Simulation summary

According to MACE-MPA-0 (machine-learned potential), InAlO$_{3}$ (C2/m) has a shear modulus (Hill average) of 64.91 GPa, a Young's modulus (Hill average) of 168.9 GPa, a Poisson's ratio (Hill average) of 0.301, a longitudinal speed of sound in a polycrystal of 6.639 km/s, a transverse speed of sound in a polycrystal of 3.542 km/s and an elastic Debye temperature of 512.0 K. According to TPSS, the neutral point defect V$_{Cu}$ (10-fold site) in KCu$_{3}$S$_{2}$ (C2/m) (pure-element reservoirs, 36-atom supercell) (remark: doubtful: it includes the strain energy of another functional's geometry) has a formation energy of 0.14 eV. In experiments on undoped InGaZnO4 (phase not stated), the band gap is 3.4 eV. According to PBE, the neutral point defect V$_{In}$ in IGZO (R3m) (periodic cell with 28 atoms) has a computed widest gap near the Fermi level of 1.544 eV and a computed gap between filled and empty levels of 0.000 eV. As measured, HfSiO4 (I41/amd) has a volume of 10.73 Å³/atom (diffraction). At the r2SCAN level, hafnium orthosilicate (I4$_{1}$md) shows a volume of 10.1 Å³/atom. At the PET-MAD-S 1.6 (machine-learned potential) level, the point defect Ba$_{Sr}$ in SrCaTi$_{2}$O$_{6}$ (I-42m) (1 out of 4) shows a substitution energy of 0.55 eV. According to PBE, the point defect S$_{N}$ in rock-salt scandium mononitride (3.7% S doping) has a lattice constant a of 4.539 Å, a mean distance from the doped site to its 6 nearest neighbours of 2.429 Å and a change in volume per atom of 1.822 %. At the LDA level, the neutral point defect V$_{As}$ in Ga$_{4}$P$_{2}$SbAs (I-4) (pure-element reservoirs, 40-atom supercell) (remark: doubtful: it includes the strain energy of another functional's geometry) shows a formation energy of 3.57 eV. At the PBEsol level, a (11-20)-oriented surface of AlBN$_{2}$ (R3m) (film 5.7 angstroms in thickness) shows an electron affinity of 2.71 eV. At the r2SCAN level, the (010) surface of Ga2Al3 (C2/m) (8.8 Å film) (remark: doubtful: it includes the strain energy of another functional's geometry) shows a surface energy of 0.85 J/m2. Experimentally, bulk CuInTe2 (I-42d) has a band gap of 0.95 eV. At the HSE06 level, a sheet of copper indium telluride (P-4m2) (5 ML) shows a computed band gap of 0.89 eV. According to PBE, Cd$_{3}$Zn$_{3}$S$_{4}$Se$_{2}$ (P3m1) has a computed widest gap near the Fermi level of 1.074 eV and a computed gap between filled and empty levels of 1.074 eV. According to MS2, a sheet of VCrBr5Cl has a computed band gap of 1.37 eV. According to WC, the (010) surface of Pt2AuAg (C2/m) (8.4 Å film) has a density of states within about 0.2 eV of the Fermi level of 0.762 states/eV per atom. According to PBE, the point defect Zr$_{Ta}$ (site 1 of 2) in LaYTa$_{2}$O$_{8}$ (P2) (1 out of 4) has a net spin moment of the cell of 0.946 μB and a largest spin moment on one atom of 0.162 μB. As measured, PbS0.5Se0.5 (alloy, Fm-3m) has a band gap of 0.33 eV (300 K). According to PBE+rVV10L, ordered PbS$_{0.5}$Se$_{0.5}$ (R-3m) has a computed band gap of 0.21 eV. According to PBEsol, the neutral point defect Al$_{P}$ in ordered AlAs$_{0.25}$P$_{0.75}$ (P-43m) (periodic cell with 32 atoms) (remark: doubtful: the moment doesn't fit the electron count, so bands are partly filled on this k-mesh) has a net spin moment of the cell of 1.702 μB and a largest spin moment on one atom of 0.172 μB. According to rev-vdW-DF2, ordered PtS$_{0.5}$Se$_{1.5}$ (Pm) has a density of states within about 0.4 eV of the Fermi level of 0.269 states/eV per atom. According to HSE06, the point defect Bi$_{Se}$ in WMo$_{3}$S$_{6}$Se$_{2}$ (Pmm2) (1 out of 4) has a computed widest gap near the Fermi level of 0.621 eV, a computed gap between filled and empty levels of 0.000 eV, a net spin moment of the cell of 0.999 μB and a largest spin moment on one atom of 0.218 μB. Measurements on CdO (Fm-3m) find a mean surface energy of 0.5 J/m² (rough surface enthalpy from heat of dissolution of powder, heat of solution calorimetry). According to r2SCAN, a (1 1 0)-oriented surface of cadmium(II) oxide (F-43m) (film 10.8 angstroms in thickness) has a surface energy of 0.91 J/m2. At the r²SCAN+SOC level, VWMoSi$_{6}$ (Fmm2) (remark: doubtful: it includes the strain energy of another functional's geometry) shows a formation energy of -0.38 eV/atom. At the PBE level, ordered SrSe$_{0.75}$S$_{0.25}$ (Pm-3m) shows a mean electronic relative permittivity of 5.051, a long-wavelength refractive index (mean over directions) of 2.248 and a birefringence (extraordinary less ordinary index) of 0.000. At the HSE06@PBE level, a (0 1 0)-oriented surface of RbAuBr$_{3}$ (C2/m) (film 11.2 angstroms in thickness) shows an electron affinity of 5.29 eV. According to PET-MAD-S 1.6 (machine-learned potential), Ti$_{8}$C$_{2}$SeS (C222) has a volume of 15.8 Å³/atom. According to HSE06@PBE, a sheet of ordered Zn$_{0.25}$Cd$_{0.75}$Se (I-42m) (1L nanosheet) has a computed band gap of 2.88 eV. Experimentally, CoGa (Pm-3m) has a volume of 11.92 Å³/atom (diffraction). According to PET-OMat-S (machine-learned potential), B2 CoGa (Pm-3m) has a volume of 12.0 Å³/atom. According to r2SCAN, a (11-20)-oriented surface of InAl$_{2}$As$_{3}$ (P3m1) (film 4.1 angstroms in thickness) has an ionization energy of 5.76 eV. At the HSE06 level, a (1 0 0)-oriented surface of Pb$_{6}$S$_{3}$SeTe$_{2}$ (C2/m) (film 19.8 angstroms in thickness) shows a computed band gap of 0.97 eV. At the PBEsol level, a (1 0 0)-oriented surface of ordered Si$_{0.5}$Ge$_{0.5}$ (C2/c) (film thickness: 9.6 Å, termination: H) shows a distance between the film's outermost nuclei other than H of 7.157 Å and a shortest distance between two atoms other than H of 2.347 Å. According to MEAM (force field), PdNi$_{3}$ (P2$_{1}$/m) (remark: without LO-TO splitting) has a highest zone-center phonon frequency of 282 cm-1. According to SevenNet-0+D3(BJ) (machine-learned potential), Hf$_{2}$Ti$_{2}$N$_{4}$BrCl$_{3}$ (Pm) has a formation energy of -1.80 eV/atom. According to RPBE, a (0 1 0)-oriented surface of Ge$_{2}$SiC$_{3}$ (Cm) (film 9.6 angstroms in thickness) has an electron affinity of 4.34 eV. According to PBE+D3(BJ), the neutral point defect V$_{Br}$ in Cs$_{3}$BrI$_{2}$ (Cmmm) (periodic cell with 24 atoms) (remark: doubtful) has a net spin moment of the cell of 0.111 μB and a largest spin moment on one atom of 0.034 μB.